First-principles data

Crystal & Symmetry & Functional & Remark & Result & experimental value \\
\hline
tetragonal In₂AuMg₂ & I4/mmm & GGA-PBE & - & average volume per atom 22.4 Å^3/atom & - \\
Bi & C2/m & r2SCAN+rVV10 & - & mass per unit volume 10.47 g cm⁻³; energy relative to competing phases 66 meV/atom; crystal binding energy relative to isolated atoms 2.48 eV per atom; total density of states (TDOS) at EF 0.51 per eV per atom & Bi (R-3m): density 9.747 g/cm³ (at STP), cohesive energy 49.7 kcal/mol (heat of atomization) \\
hexagonal NiLiI₃ & P6₃22 & r2SCAN+rVV10 & - & energy of antiparallel relative to parallel spins with identical cell and atomic positions -18.1 meV per magnetic atom; shift in FM stabilisation energy relative to antiparallel order for each 1% of volume expansion 1.36 meV per magnetic atom; volume change on going from antiparallel to parallel spin order 0.66 %; FM/AFM ratio of local magnetic moment magnitudes 1.01; relative decrease in the AFM stabilization energy for a 1% volume expansion 7.5 %; AFM stabilization energy relative to FM order at identical geometry 18 meV per magnetic atom & - \\
trigonal BeBa₂F₆ & P3̄m1 & HSE & - & computed smallest direct band-gap energy Eg,dir 9.61 eV; mass per unit volume 5.52 g cm⁻³; energy relative to competing phases 191 meV/atom & - \\
orthorhombic Ru₂UY₂ & Pbam & r²SCAN & - & average volume per atom 22.8 Å^3/atom & - \\
orthorhombic potassium bifluoride (KHF₂) & Cmc2₁ & HSE & - & computed smallest direct band-gap energy Eg,dir 9.14 eV & - \\
tetragonal calcium iodide (CaI₂) & P4₂/m & r²SCAN & - & ΔHf -1.84 eV per atom & CaI2 (P-3m1): formation enthalpy -533.5 kJ/mol (single crystal, 298 K) \\
BaGdI5 & C2/c & r2SCAN+rVV10 & - & net magnetic moment μ 0.00 μ_B/atom & - \\
tetragonal Sn₂Ta₅Ti & P4̄m2 & GGA-PBE & - & net magnetic moment μ 0.00 μ_B/atom & - \\
B2 ScRh & Pm-3m & r²SCAN & - & average volume per atom 16.5 Å^3/atom & volume 16.45 Å³/atom (diffraction) \\
trigonal ordered GdBr₀.₅Cl₁.₅ & P3m1 & r2SCAN+rVV10 & - & ΔHf -2.31 eV per atom & - \\
LaPt2Al3 & P6/mmm & GGA-PBE & - & mass per unit volume 8.96 g cm⁻³; energy relative to competing phases 62 meV/atom; crystal binding energy relative to isolated atoms 5.24 eV per atom; total density of states (TDOS) at EF 0.55 per eV per atom & - \\
cubic UThCs₂Te₆ & Fm3̄m & r2SCAN+rVV10 & the magnetic order is undecided & largest atom-resolved magnetic moment 1.48 μ_B; saturation magnetization 0.02 T; absolute spin polarisation at the Fermi level 2 %; energy change from FM to the most stable non-FM ordering -11 meV per magnetic atom & - \\
trigonal oxygen (O) & P3₁21 & r2SCAN+D4 & - & mass per unit volume 2.10 g cm⁻³; energy relative to competing phases 581 meV/atom & O2 (solid, Pm-3n): density 1.359 g/cm³ (solid at melting point) \\
tetragonal CoCuCa₂O₄ & P4/mmm & r2SCAN+U & - & largest atom-resolved magnetic moment 2.41 μ_B; saturation magnetization 0.00 T; absolute spin polarisation at the Fermi level 0.0 %; energy change from FM to the most stable non-FM ordering -50 meV per magnetic atom & - \\
rhombohedral LaNaTe₂ & R3̄m & r²SCAN & - & mass per unit volume 4.96 g cm⁻³; energy relative to competing phases -66 meV/atom; crystal binding energy relative to isolated atoms 4.05 eV per atom & - \\
RbTcF5 & P4/mmm & HSE06+D3 & - & ΔHf -2.58 eV per atom & - \\
monoclinic AgKO₂ & P2₁/c & r2SCAN+rVV10 & - & average volume per atom 14.8 Å^3/atom & - \\
monoclinic ZrPbSiO₅ & C2/c & r2SCAN+rVV10 & - & net magnetic moment μ 0.00 μ_B/atom & - \\
Cs2VCl6 & I4/mmm & r2SCAN+U+rVV10 & the magnetic order is undecided & largest atom-resolved magnetic moment 0.97 μ_B; saturation magnetization 0.05 T; energy change from FM to the most stable non-FM ordering 0.0 meV per magnetic atom & - \\
trigonal Bi₄GeTe₇ & P3̄m1 & r2SCAN+D4 & - & mass per unit volume 7.36 g cm⁻³; energy relative to competing phases 15 meV/atom & density 7.61 g/cm³ (hexagonal) \\
cubic PdLi₂Ge & F4̄3m & r²SCAN & - & mass per unit volume 5.86 g cm⁻³; energy relative to competing phases -23 meV/atom; crystal binding energy relative to isolated atoms 3.33 eV per atom; total density of states (TDOS) at EF 0.33 per eV per atom & - \\
Tl2LuInSe4 & I-42m & r2SCAN+rVV10 & - & ΔHf -0.99 eV per atom & - \\
UPdGa & P-62m & GGA-PBE & - & mass per unit volume 11.77 g cm⁻³; energy relative to competing phases 57 meV/atom; crystal binding energy relative to isolated atoms 4.58 eV per atom; total density of states (TDOS) at EF 1.71 per eV per atom & - \\